DFT results

SevenNet-l3i5 (machine-learned potential) gives Ag₂YInSe₄ (I-4) a polycrystalline shear modulus in the Voigt-Reuss-Hill approximation of 9.19 GPa, a VRH Young's modulus of 25.74 GPa, a second-order elastic constant C11 of 50.14 GPa, a second-order elastic constant C12 of 38.56 GPa, a second-order elastic constant C13 of 39.98 GPa and a second-order elastic constant C33 of 52.57 GPa. MACE-MPA-0 (machine-learned potential) predicts that SbPbBiO₆ (P312) has a polycrystalline shear modulus in the Voigt-Reuss-Hill approximation of 36.86 GPa, a VRH Young's modulus of 95.83 GPa, a second-order elastic constant C11 of 183.7 GPa, a second-order elastic constant C12 of 96.93 GPa, a second-order elastic constant C13 of 45.91 GPa and a second-order elastic constant C33 of 75.73 GPa. rVV10 predicts that W₂MoO₆ (P3m1) has a polycrystalline shear modulus in the Voigt-Reuss-Hill approximation of 60.85 GPa, a VRH Young's modulus of 154.1 GPa, a second-order elastic constant C11 of 490.6 GPa, a second-order elastic constant C12 of 167.2 GPa and a second-order elastic constant C13 of 15.32 GPa. MACE-MPA-0 (machine-learned potential) gives GaBNSb (P3m1) a polycrystalline shear modulus in the Voigt-Reuss-Hill approximation of 26.15 GPa, a VRH Young's modulus of 68.50 GPa, a second-order elastic constant C11 of 83.98 GPa, a second-order elastic constant C12 of 32.95 GPa, a second-order elastic constant C13 of 43.08 GPa and a second-order elastic constant C33 of 162.9 GPa. MACE-MPA-0 (machine-learned potential) predicts that CrMn5GaGe (Amm2) (remark: doubtful: it relaxed to a cell whose proportions differ from the given one's by over 8%) has a polycrystalline shear modulus in the Voigt-Reuss-Hill approximation of 61.91 GPa, a VRH Young's modulus of 154.6 GPa, a Poisson's ratio (Hill) of 0.249, a longitudinal sound speed in the polycrystalline material of 4.837 km/s, a transverse wave speed cT in a polycrystalline solid of 2.798 km/s and a ΘD (elastic) of 400.4 K. MACE-MPA-0 (machine-learned potential) predicts that Ni₃HgC (Pm-3m) has a polycrystalline shear modulus in the Voigt-Reuss-Hill approximation of 62.85 GPa, a VRH Young's modulus of 168.6 GPa, a second-order elastic constant C11 of 270.4 GPa, a second-order elastic constant C12 of 131.1 GPa and a second-order elastic constant C44 of 58.68 GPa. PET-OMat-S (machine-learned potential) predicts that MnNbGe₂ (P2₁) has a polycrystalline shear modulus in the Voigt-Reuss-Hill approximation of 60.78 GPa and a VRH Young's modulus of 157.2 GPa. DFT-r2SCAN predicts that β-mercuric sulfide (F-43m) has a polycrystalline shear modulus in the Voigt-Reuss-Hill approximation of 14.48 GPa, a VRH Young's modulus of 40.12 GPa, a second-order elastic constant C11 of 68.46 GPa, a second-order elastic constant C12 of 53.51 GPa, a second-order elastic constant C44 of 22.49 GPa and a Poisson's ratio (Hill) of 0.386. In experiments on it, the C11 is 81.3 GPa (cubic), the C12 is 62.2 GPa (β, 300 K) and the C44 is 26.4 GPa (cubic). DFT-PBE gives GaSb (gallium(III) antimonide) (F-43m) (fixed InSb cell) (remark: doubtful) a polycrystalline shear modulus in the Voigt-Reuss-Hill approximation of 18.14 GPa, a VRH Young's modulus of 37.92 GPa, a second-order elastic constant C11 of 35.99 GPa, a second-order elastic constant C12 of 2.86 GPa, a second-order elastic constant C44 of 19.27 GPa and a Poisson's ratio (Hill) of 0.045. When unstrained GaSb (phase not stated) is measured, the shear modulus is 34.2 GPa (isotropic average). When unstrained GaSb (sphalerite, F-43m) is measured, the Young's modulus is 76 GPa and the Poisson's ratio is 0.3. GFN1-xTB (tight binding) predicts that ordered Ga₀.₂Al₀.₈As (Imm2) has a polycrystalline shear modulus in the Voigt-Reuss-Hill approximation of 28.22 GPa, a VRH Young's modulus of 73.90 GPa, a Poisson's ratio (Hill) of 0.309, an empirical Vickers hardness estimate of 4.261 GPa, a longitudinal sound speed in the polycrystalline material of 4.967 km/s and a transverse wave speed cT in a polycrystalline solid of 2.610 km/s. PET-OMAD-S (machine-learned potential) predicts that SnZnSe₂ (I4/mcm) (remark: doubtful) has a polycrystalline shear modulus in the Voigt-Reuss-Hill approximation of 8.43 GPa, a VRH Young's modulus of 24.23 GPa, a second-order elastic constant C11 of 79.70 GPa, a second-order elastic constant C12 of 78.23 GPa, a second-order elastic constant C13 of 36.59 GPa and a second-order elastic constant C33 of 114.6 GPa. PET-MAD-S 1.6 (machine-learned potential) gives CaGaScN2 (R3m) a polycrystalline shear modulus in the Voigt-Reuss-Hill approximation of 80.42 GPa, a VRH Young's modulus of 193.9 GPa, a second-order elastic constant C11 of 239.1 GPa, a second-order elastic constant C12 of 61.10 GPa, a second-order elastic constant C13 of 41.60 GPa and a second-order elastic constant C33 of 224.0 GPa. MACE-MPA-0 (machine-learned potential) predicts that CrPO₂S₂ (Cmmm) (remark: doubtful: it relaxed to a cell whose proportions differ from the given one's by over 8%) has a polycrystalline shear modulus in the Voigt-Reuss-Hill approximation of 54.81 GPa and a VRH Young's modulus of 144.3 GPa. DFT-PBEsol gives cubic diamond (carbon) a polycrystalline shear modulus in the Voigt-Reuss-Hill approximation of 526.0 GPa, a VRH Young's modulus of 1136 GPa, a second-order elastic constant C11 of 1069 GPa, a second-order elastic constant C12 of 141.5 GPa and a second-order elastic constant C44 of 572.3 GPa. In experiments on it, the shear modulus is 535.7 GPa (diamond, isotropic polycrystal average), the Young's modulus is 1140 GPa (diamond, indenter), the C11 is 1076.4 GPa (cubic, 298 K), the C12 is 124 GPa (single crystal, 300 K) and the C44 is 574 GPa (diamond, single crystal, 300 K, inelastic X-ray scattering). DFT (LDA) predicts that CuAlSSe (R3m) has a polycrystalline shear modulus in the Voigt-Reuss-Hill approximation of 31.06 GPa, a VRH Young's modulus of 82.29 GPa, a second-order elastic constant C11 of 145.4 GPa, a second-order elastic constant C12 of 69.98 GPa and a second-order elastic constant C13 of 38.92 GPa. PET-MAD-S 1.6 (machine-learned potential) predicts that WS₃ (tungsten trisulphide) (P6/mmm) has a polycrystalline shear modulus in the Voigt-Reuss-Hill approximation of 39.69 GPa, a VRH Young's modulus of 102.9 GPa, a second-order elastic constant C11 of 167.4 GPa, a second-order elastic constant C12 of 44.68 GPa, a second-order elastic constant C13 of 34.66 GPa and a second-order elastic constant C33 of 196.8 GPa.